We ran r²SCAN on intermetallic LiAuSn (#216) and found that its mean atomic volume is 21.1 A^3/atom. As measured, LiAuSn (P63/mmc) has a volume of 19.01 Å³/atom (diffraction).

We ran HSE06 on Zn3Lu3Ge2SbO14 (#150) and found that its mean atomic volume is 12.5 A^3/atom.

When the thallium palladium selenide TlPd2Se3 (#164) is calculated with GGA-PBE, the mean atomic volume is 24.6 A^3/atom.

When Sb2O3 (#56) is calculated with r2SCAN+rVV10, the mean atomic volume is 16.3 A^3/atom. Experiment gives it a volume of 16.50 Å³/atom (diffraction).

When ZrCa2Si4O12 (#11) is calculated with r²SCAN, the mean atomic volume is 13.5 A^3/atom.

When the copper oxide CuO (#139) is calculated with GGA-PBE, the mean atomic volume is 11.6 A^3/atom. When CuO (C2/c) is measured, the volume is 10.13 Å³/atom (diffraction).

When RuRbBrF5 (#11) is calculated with r²SCAN, the mean atomic volume is 19.7 A^3/atom.

We ran r2SCAN+rVV10 on ordered Rb0.25Li0.75Br (#186) and found that its mean atomic volume is 30.3 A^3/atom.

We ran GGA-PBE on Na2B2S5 (C2/c) and found that its mean atomic volume is 26.3 A^3/atom. As measured, Na2B2S5 (Pnma) has a volume of 21.45 Å³/atom (diffraction).

We ran r²SCAN on the lutetium uranium oxide LuUO4 (#141) and found that its mean atomic volume is 12.3 A^3/atom.

When the cobalt gallium germanide Co3Ga2Ge (#65) is calculated with r²SCAN, the mean atomic volume is 14.0 A^3/atom.

When the tantalum technetium boride Ta2TcB2 (#127) is calculated with r²SCAN, the mean atomic volume is 11.8 A^3/atom.

We ran r²SCAN on the niobium osmium boride NbOs3B2 (#191) and found that its mean atomic volume is 12.5 A^3/atom.

When intermetallic Ta5NiGa2 (#140) is calculated with r²SCAN, the mean atomic volume is 16.1 A^3/atom.

When the yttrium thorium tungsten nitride YThW2N6 (#44) is calculated with r²SCAN, the mean atomic volume is 12.2 A^3/atom.

When SnSi3S8 (C2) is calculated with r2SCAN+rVV10, the mean atomic volume is 23.2 A^3/atom.

We ran r²SCAN on NaBiCd2Se4 (P-3m1) and found that its mean atomic volume is 28.1 A^3/atom.

We ran r²SCAN on C14 Al2Hf (#194) and found that its mean atomic volume is 17.1 A^3/atom.

We ran r²SCAN on Co (#194) and found that its mean atomic volume is 10.7 A^3/atom. In the lab, Co (Fm-3m) shows a volume of 11.17 Å³/atom (diffraction).

We ran r2SCAN+U+rVV10 on Na2Mn3I8 (R-3m) and found that its mean atomic volume is 35.4 A^3/atom.

We ran r2SCAN+rVV10 on CaIn2Te4 (I422) and found that its mean atomic volume is 33.7 A^3/atom.

When the titanium tungsten carbide Ti3W2C5 (#166) (NM calculation) is calculated with r²SCAN, the mean atomic volume is 10.1 A^3/atom.

We ran GGA-PBE on Cs2ZrTe3 (C2/m) and found that its mean atomic volume is 51.7 A^3/atom.

We ran r2SCAN+U on Na2CoTiO4 (P2/c) and found that its mean atomic volume is 10.6 A^3/atom.